Computed values

| formula | space group | case | method | remark | result | observed |
|---|---|---|---|---|---|---|
| rhombohedral NiF3 | R-3c | - | r²SCAN | - | density ρ 4.511 g/cm^3; average distance from each atom to its closest neighbor 1.858 angstrom; a-axis length 4.786 angstrom; c-axis lattice parameter 12.88 angstrom; mean separation ⟨d⟩ between nickel and its 6 closest neighbors 1.858 angstrom | - |
| PbB2ZrS3O3 | No. 1 | - | N12 | - | computed smallest direct gap 2.477 eV | - |
| Mg2TiGa | P4/mmm | - | WC | - | electronic density of states near the Fermi level (within about 0.2 eV) 0.593 states/eV per atom; avg. Fermi velocity v_F 3.536 10⁵ m/s | - |
| CsYSe2 | P-3m1 | - | r²SCAN | - | atomic volume 32.9 Å3/atom | - |
| Mg5S4Se | I4/mmm | - | AM05 | - | directionally averaged hole effective mass (harmonic mean) 0.467 m₀ | - |
| Ag2CuAl | No. 44 | - | WC | - | electronic density of states near the Fermi level (within about 0.2 eV) 0.277 states/eV per atom; avg. Fermi velocity v_F 10.51 10⁵ m/s | - |
| Zr3S5Te | No. 156 | pressurized to 6 GPa | GFN1-xTB (tight binding) | doubtful: it relaxed to a cell whose proportions differ from the given one's by over 8%; without LO-TO splitting | ω_max(Γ) 315 cm⁻¹ | - |
| Ti2InO | No. 194 | - | HSE06 | without LO-TO splitting | ω_max(Γ) 467 cm⁻¹ | - |
| RbKMgH4 | No. 107 | pressurized to 5 GPa | PBE0 | - | computed band gap 5.47 eV | - |
| W5Nb3 | No. 115 | - | PET-MAD-S 1.6 (machine-learned potential) | - | bulk modulus B 205 GPa | - |
| TaNbRu3 | No. 63 | - | r²SCAN | - | ΔE_f -0.24 eV per atom | - |
| MnGa4 | No. 229 | (001) biaxial strain, ε = +2% | HSE06 | - | electronic density of states near the Fermi level (within about 0.4 eV) 0.259 states/eV per atom; frequency of the highest optical mode at Γ in the computed cell 314.1 cm⁻¹; largest local spin magnetic moment μ_spin 3.142 Bohr magnetons; energy relative to the unstrained structure 5.366 meV atom⁻¹; average in-plane stress (σ_xx + σ_yy)/2 (tensile > 0) 2.397 GPa | MnGa4 (Im-3m): ordered moment = 0.8 μB (for Mn, at 1.5 K, by neutron powder diffraction, on a polycrystal) |
| SrZn5 | No. 216 | - | PET-OMAD-S (machine-learned potential) | - | ΔE_f -0.05 eV per atom | - |
| CuTa2Sb3 | No. 115 | - | PET-OMat-S (machine-learned potential) | - | G_H 71.39 GPa; polycrystalline Young's modulus (Hill) 179.5 GPa; elastic stiffness c11 170.7 GPa; elastic stiffness c12 97.77 GPa; elastic stiffness c13 81.84 GPa; elastic stiffness c33 255.1 GPa | - |
| ZrPtGe2 | No. 129 | - | LDA (VWN) | - | computed band gap 0.00 eV | - |
| Ga5In3As8 | P3m1 | - | MACE-MPA-0 (machine-learned potential) | - | ΔE_f -0.29 eV per atom | - |